First-principles data

V4GaSnC2 (space group P-6m2), with the lattice vectors of V4GaGeC2 | r²SCAN | calculated band gap: 0.00 eV
PbHg4S3Se2 (space group C2/m) | HSE | electronic DOS in a window of about ±0.2 eV centered on the Fermi energy: 0.053 states/eV per atom
TaNb2Cr2Mo (space group Cmmm), +2.4% biaxial (010) strain at constant perpendicular cell length | HSE (remark: without LO-TO splitting) | ω_max(Γ): 246 1/cm
SrOsIrSe6 (space group P312) | GGA-PBEsol | volumetric mass density: 7.546 g/cm3 | ⟨dNN⟩: 2.531 angstrom | lattice parameter along the a axis: 6.792 angstrom | length of lattice vector c: 5.200 angstrom | average nearest-neighbor distance at the 6-coordinate Os site: 2.475 angstrom
Sr2Al4Te5Se3 (space group P1) | GGA-PBEsol | mean nearest-neighbour (NN) distance of selenium for a coordination number of 2: 2.423 angstrom
Ti3Ta2NbCu3Ru3 (space group Cmm2) | PET-OMat-S (machine-learned potential) | bulk modulus B: 185 GPa
Ca2ScS3 (space group P-3m1) | PET-OMat-S (machine-learned potential) (remark: without LO-TO splitting) | ω_max(Γ): 307 1/cm
InAl4P3As2 (space group R3m), at 1.5 GPa | r2SCAN+D4+SOC | atomic volume: 21.9 A^3/atom
FeRh2In (space group P4/mmm) | GGA-PBEsol | softest optical mode frequency at q = 0 (negative if unstable): 134.7 1/cm
In4NAs3 (space group P3m1), at 1.5 GPa | HSE | atomic volume: 24.4 A^3/atom
CSiGe2 (space group Pmm2) | HSE | calculated band gap: 0.00 eV
CsRbCaClI3 (space group Imm2) | MS-B86bl | atomic volume: 49.7 A^3/atom
ZrVGa (space group I4/mmm) | HSE | bulk modulus B: 144 GPa
CsLiH4N2 (space group Pm) | GGA-PBEsol | calculated min. direct gap: 2.346 eV
B20 cobalt monosilicide | r²SCAN | lattice parameter along the a axis: 4.383 angstrom | volumetric mass density: 6.865 g/cm3 | ⟨dNN⟩: 2.293 angstrom | minimum first-shell coordination distance d_min of Si: 2.293 angstrom | distance from silicon to the furthest atom in its first coordination sphere: 2.712 angstrom [experiment: a = 4.447 Å (FeSi type (B20), X-ray diffraction), density = 6.65 g/cm³ (cubic)]
Li2Mg2SbBi (space group P4mm) | GGA-PBEsol | calculated band gap: 0.47 eV
YScNb2O8 (space group P2) | HSE | calculated band gap: 5.24 eV
Pb2NbO4 (space group I4/mmm) | HSE | atomic volume: 15.0 A^3/atom
Zr2MgIn (space group Cmmm) | LDA | enthalpy of formation: -0.22 eV/atom
WPtCu (space group P4/nmm) | GGA-PBEsol | electronic DOS in a window of about ±0.2 eV centered on the Fermi energy: 0.445 states/eV per atom
AsB3O6 (space group C2) | GGA-PBEsol | enthalpy of formation: -2.17 eV/atom
CaLa2Te3 (space group P-3m1) | PET-OMat-S (machine-learned potential) | elastic constant C44: 37.62 GPa | Poisson's ratio (Voigt–Reuss–Hill average): 0.300 | longitudinal sound velocity vl (polycrystalline): 3.587 km s⁻¹ | transverse sound velocity vt of the polycrystalline aggregate: 1.917 km s⁻¹ | Debye temperature (elastic): 197.4 K
PtNi2 (space group Cmcm) | GGA-PBEsol | atomic volume: 12.1 A^3/atom
Y3MoO6 (space group R-3) | r²SCAN | atomic volume: 14.1 A^3/atom
Y2Au2Ga (space group Cmmm) | r²SCAN | enthalpy of formation: -0.83 eV/atom
anti-B-sesquioxide-type Mg3N2 (space group C2/m) | r²SCAN (remark: without LO-TO splitting) | ω_max(Γ): 687 1/cm
barium hexafluorostannate (space group R-3m), uniaxially strained by -2% along [11-20] | r²SCAN (remark: without LO-TO splitting) | ω_max(Γ): 589 1/cm
yttrium oxide (space group Pbcn) | GGA-PBEsol | atomic volume: 13.8 A^3/atom [experiment: Y2O3 (Ia-3): volume = 14.89 Å³/atom (diffraction)]
MgAu2Al (space group P4/mmm) | r2SCAN+SOC | calculated band gap: 0.00 eV
ordered TaAs0.25P1.75 (space group P1) | GGA-PBEsol | highest phonon frequency at q = 0 for the cell used in the calculation: 433.4 1/cm | ΔH_mix relative to TaP2 (C2/m) and TaAs2 (C2/m): 6.923 meV/atom
TaNb2Sb3 (space group Imm2) | r²SCAN | lattice parameter along the a axis: 3.724 angstrom | b: 3.725 angstrom | length of lattice vector c: 36.71 angstrom | volumetric mass density: 9.549 g/cm3 | ⟨dNN⟩: 2.793 angstrom | minimum first-shell coordination distance d_min of Sb: 2.786 angstrom
Sc4In2AsTe (space group Cmmm) | GGA-PBEsol | enthalpy of formation: -0.68 eV/atom